{"formula": "triclinic bismuth niobate", "xc": "r2SCAN", "ΔHf [eV atom⁻¹]": -2.3}
{"formula": "monoclinic Pd4Au3Sn2", "sg": "C2/m, no. 12", "case": "(010)-oriented surface, 6.2-Å-thick slab", "xc": "r²SCAN+D3(BJ)", "work function φ [eV]": 4.7}
{"formula": "α-PbO2-type titanium dioxide", "case": "Co on the Ti site, 1 in every 8 substituted", "xc": "mBEEF", "remark": "doubtful", "calculated largest spacing between adjacent energy levels near the Fermi level [eV]": 0.783, "measured": "TiO2 (Pbcn): band gap 3.18 eV (powder, nanostructure, valence-loss EELS and UV-VIS diffuse reflectance)"}
{"formula": "MgO2", "sg": "Pa-3", "case": "Re substituting for Mg, 1 in 8", "xc": "r2SCAN", "calculated energy gap between occupied and unoccupied states [eV]": 0.137}
{"formula": "Co3Ga2Al2", "sg": "R-3m", "case": "(10-11) surface, 10.2 Å film", "xc": "PBEsol", "DOS within ~0.2 eV of EF [states/eV per atom]": 0.628, "degree of spin polarisation around EF [%]": -7.60, "maximum site-projected spin moment [Bohr magnetons]": 0.887}
{"formula": "MgYPt2", "sg": "Fm-3m", "case": "neutral Y vacancy, 32-atom cell, from the pure elements", "xc": "r²SCAN+D3(BJ)+SOC", "remark": "doubtful: it includes the strain energy of another functional's geometry", "E_f [eV]": 4.1}
{"formula": "Ta2WTiC4", "case": "(100) film, about 9 Å thick, with Hf for the outermost Ti", "xc": "PBEsol", "DOS within ~0.2 eV of EF [states/eV per atom]": 0.410}
{"formula": "orthorhombic Y2Rh2Zn", "sg": "Immm, no. 71", "case": "(010)-oriented surface, 11.6-Å-thick slab", "xc": "r²SCAN+D3(BJ)", "DOS within ~0.2 eV of EF [states/eV per atom]": 0.515}
{"formula": "monoclinic CsNaHgTe2", "sg": "C2/m, no. 12", "case": "neutral Na-site vacancy, supercell of 30 atoms", "xc": "HISS", "calculated largest spacing between adjacent energy levels near the Fermi level [eV]": 2.137, "cell spin magnetic moment [Bohr magnetons]": 1, "maximum site-projected spin moment [Bohr magnetons]": 0.261}
{"formula": "La2ZnAs4", "sg": "P-4m2", "xc": "PET-MAD-S 1.6 (machine-learned potential)", "volume per atom [Å^3/atom]": 24}
{"formula": "monoclinic Ti3V2N4", "sg": "C2/m, no. 12", "case": "(001)-oriented surface, 12.4-Å-thick slab", "xc": "r2SCAN", "work function φ [eV]": 3.8}
{"formula": "triclinic Cd5Hg2ZnS8", "sg": "P1, no. 1", "case": "neutral Hg-on-Cd antisite defect (site 3 of 5), supercell of 32 atoms", "xc": "HSE06", "calculated largest spacing between adjacent energy levels near the Fermi level [eV]": 1.638, "calculated energy gap between occupied and unoccupied states [eV]": 1.638}
{"formula": "Zr6IrTe2", "sg": "P31m", "xc": "HSE12s", "DOS within ~0.4 eV of EF [states/eV per atom]": 0.520}
{"formula": "ScRhAs", "sg": "Pnma", "case": "(001) surface, 7.5 Å film", "xc": "PBEsol", "work function φ [eV]": 3.5}
{"formula": "FeCo2Ni2", "sg": "R-3m", "xc": "PBEsol", "volume per atom [Å^3/atom]": 11}
{"formula": "tetragonal In2AsBi", "sg": "I-42d, no. 122", "case": "(110)-oriented surface, 4.6-Å-thick slab", "xc": "HSE06", "E_vac − E_CBM [eV]": 3.4}
{"formula": "monoclinic Nb2NiAs", "sg": "P21/m, no. 11", "xc": "SevenNet-0 (machine-learned potential)", "polycrystalline shear modulus in the Voigt-Reuss-Hill approximation [GPa]": 32.19, "Young's modulus (Voigt–Reuss–Hill average) [GPa]": 91.21, "isotropic Poisson ratio (VRH)": 0.417, "longitudinal wave speed cL in a polycrystal [km/s]": 5.140, "polycrystalline transverse sound velocity [km/s]": 1.943, "Debye temperature derived from elastic moduli [K]": 262.9}
{"formula": "rhombohedral AuAg4", "sg": "R-3m, no. 166", "case": "(10-11)-oriented surface, 9.9-Å-thick slab", "xc": "EAM (force field)", "surface energy per unit area [J m⁻²]": 1.1}
{"formula": "tetragonal Y5RuIn4", "sg": "P4/mmm, no. 123", "case": "neutral In-site vacancy (12-fold site), 40-atom cell, chemical potentials of the pure elements", "xc": "BEEF-vdW", "remark": "doubtful: it includes the strain energy of another functional's geometry", "E_f [eV]": 1.6}
{"formula": "rhombohedral MgSc2GeO6", "sg": "R3, no. 146", "case": "Y on the Sc site (site 1 of 2), 1 in every 14 substituted", "xc": "vdW-DF-cx", "calculated largest spacing between adjacent energy levels near the Fermi level [eV]": 4.356, "calculated energy gap between occupied and unoccupied states [eV]": 4.356}
{"formula": "Rb2LiTiCl6", "sg": "P-3m1", "case": "neutral Rb vacancy, 30-atom cell, from the pure elements", "xc": "PBEsol", "E_f [eV]": 2.5}
{"formula": "tetragonal CaCu2As2", "sg": "P4/nmm, no. 129", "xc": "PBEsol", "volume per atom [Å^3/atom]": 17}
{"formula": "tetragonal Y2GaSi2", "sg": "P4/mbm, no. 127", "case": "Zn on the Ga site, 1 in every 6 substituted", "xc": "r²SCAN+rVV10", "substitutional energy [eV]": 0.0}
{"formula": "orthorhombic AgCo2NiF8", "sg": "Cmmm, no. 65", "case": "(100)-oriented surface, 9.9-Å-thick slab", "xc": "r2SCAN", "remark": "not the ground state", "magnetic moment [μB/atom]": 0.8}
{"formula": "triclinic MgTaZnSn", "sg": "P-1, no. 2", "xc": "r2SCAN", "B0 [GPa]": 105}
{"formula": "WSTe", "case": "In on the W site (6-fold site) in a sheet, 1 in every 12 substituted", "xc": "r2SCAN", "VBM depth below vacuum [eV]": 5.0}
{"formula": "HfZrS6", "case": "two-dimensional crystal", "xc": "PBEsol", "highest Γ-point phonon frequency of the simulation cell [cm-1]": 511.0, "enthalpy of mixing from the two-dimensional end members ZrS3 and HfS3 of the same structure type [meV/atom]": 0.297}
{"formula": "tetragonal SrLa2", "sg": "I4/mmm, no. 139", "case": "(110)-oriented surface, 13.2-Å-thick slab", "xc": "PBEsol", "calculated band-gap energy [eV]": 0.0}
{"formula": "tetragonal Mn2Pd12BiSb", "sg": "I4/mmm, no. 139", "xc": "PET-OMat-S (machine-learned potential)", "polycrystalline shear modulus in the Voigt-Reuss-Hill approximation [GPa]": 46.65, "Young's modulus (Voigt–Reuss–Hill average) [GPa]": 125.7, "highest Γ-point phonon frequency of the simulation cell [cm-1]": 202.5, "energy of mixing ΔE_mix (reference states: MnPd6Bi and MnPd6Sb, both in space group P4/mmm) [meV/atom]": 2.083, "isotropic Poisson ratio (VRH)": 0.348, "longitudinal wave speed cL in a polycrystal [km/s]": 4.248}
{"formula": "orthorhombic CoCuInBi", "sg": "Pmc21, no. 26", "case": "(110)-oriented surface, 6.4-Å-thick slab", "xc": "PBEsol+SOC", "magnetic moment [μB/atom]": 0.3}
{"formula": "orthorhombic GaAl3Sb4", "sg": "Pmm2, no. 25", "case": "neutral Sb-on-Al antisite defect (site 2 of 2), 32-atom cell, chemical potentials of the pure elements", "xc": "r²SCAN+D3(BJ)", "E_f [eV]": 2.1}
{"formula": "Sc5As4Se", "sg": "Immm", "case": "(010) surface, 8.1 Å film", "xc": "PBEsol", "DOS within ~0.2 eV of EF [states/eV per atom]": 0.260}